Computed values

| Compound | Symmetry | System | Theory | Remark | Result | experiment |
|---|---|---|---|---|---|---|
| Ti2WC2 | #8 | - | TPSS | - | density of states within about 0.4 eV of the Fermi level 0.348 states/eV per atom | - |
| rhombohedral boron nitride | - | (0001)-plane biaxial strain: -1% | r²SCAN+rVV10 | - | volume 9 Å³ per atom | unstrained BN (F-43m): volume = 5.91 Å³/atom (diffraction) |
| Pt6CuSb | Fm-3m | - | SG4 | - | shear modulus (Hill average) 67.91 GPa; Young's modulus (Hill average) 186.6 GPa; elastic constant C11 312.2 GPa; elastic constant C12 212.7 GPa; elastic constant C44 83.63 GPa; Poisson's ratio (Hill average) 0.373 | - |
| Fr2Na3BrCl4 | #8 | - | GGA-PBEsol | - | static dielectric constant 7 | - |
| Sr2TeH2 | #139 | - | PET-MAD-S 1.6 (machine-learned potential) | - | bulk modulus 37 GPa | - |
| Sc4SnSiO4 | #65 | - | r²SCAN+rVV10 | - | density of states within about 0.4 eV of the Fermi level 0.173 states/eV per atom | - |
| Ba2Lu2O5 | #123 | under an applied pressure of 8 GPa | HSE | - | calculated band gap 3.6 eV | - |
| VMo2TaS8 | #25 | [010]–[100] shear strain: +1.5% | r²SCAN+D3(BJ) | - | density of states within about 0.4 eV of the Fermi level 0.468 states/eV per atom; energy relative to the unstrained cell 0.156 meV/atom; shear stress 0.178 GPa | - |
| Cs2PbZn2S4 | #12 | - | GGA-PBEsol | - | static dielectric constant 16 | - |
| CaHgSe2 | #166 | - | r²SCAN | - | formation energy -1.1 eV per atom | - |
| CsKRbIrH6 | F-43m | - | r²SCAN | - | formation energy -0.4 eV per atom | - |
| TiNH | #216 | - | GGA-PBEsol | - | volume 8 Å³ per atom | - |
| Ruddlesden-Popper distrontium titanate | #139 | - | r²SCAN | - | lattice constant a 3.889 Å; lattice constant c 12.59 Å; density 5.011 g/cm³; mean distance to the nearest neighbour 2.109 Å; shortest distance from Sr to its first shell of neighbours 2.477 Å; longest distance from Sr to its first shell of neighbours 2.754 Å | a = 3.884, c = 12.589 Å (295 K, powder XRD), density = 4.7 g/cm³ |
| CuAgN2C2O2 | #12 | - | HSE06+D3 | - | density 3.601 g/cm³; mean distance to the nearest neighbour 1.413 Å; lattice constant a 10.44 Å; lattice constant c 5.578 Å; β of the conventional cell 90.67 °; mean distance from Ag to its 2 nearest neighbours 2.274 Å | - |
| Al3PAs2 | #44 | - | PET-MAD-S 1.6 (machine-learned potential) | - | shear modulus (Hill average) 42.32 GPa; Young's modulus (Hill average) 106.0 GPa; Poisson's ratio (Hill average) 0.252; Vickers hardness (empirical estimate) 6.390 GPa; longitudinal speed of sound in a polycrystal 6.239 km/s; transverse speed of sound in a polycrystal 3.593 km/s | - |
| Ag3PS4 | Pmn21 | -0.5% biaxial strain in the (100) plane | r²SCAN+D4 | - | energy relative to the unstrained cell 0.262 meV/atom; mean in-plane stress, positive in tension -0.405 GPa | - |
| AlInO2 | I4mm | - | r²SCAN+D4 | doubtful | hole mass (harmonic mean over directions) 0.801 m_e | - |
| Ga2O3 | Pbcn | - | r²SCAN | - | calculated smallest direct gap 3.415 eV | Ga2O3 (β, C2/m): smallest direct gap = 4.9 eV (ARPES) |
| NaCl-type sodium bromide | - | [110]–[001] shear strain: +1.12% | DFT-LDA | - | calculated band gap 3.8 eV | unstrained NaBr (Fm-3m): band gap = 7.1 eV |
| Sc6SbAs3Se2 | C2 | - | GGA-PBEsol | - | volume 21 Å³ per atom | - |
| RbKO2 | #15 | - | SCAN | - | volume 20 Å³ per atom | - |
| Hf3Se2 | #139 | - | rev-vdW-DF2 | without LO-TO splitting | highest zone-center phonon frequency 191 cm⁻¹ | - |
| B6P2AsSb3 | #156 | - | HISS | - | calculated band gap 0.9 eV | - |
| HfTa2TiN2 | #6 | - | r²SCAN+SOC | - | formation energy -1.2 eV per atom | - |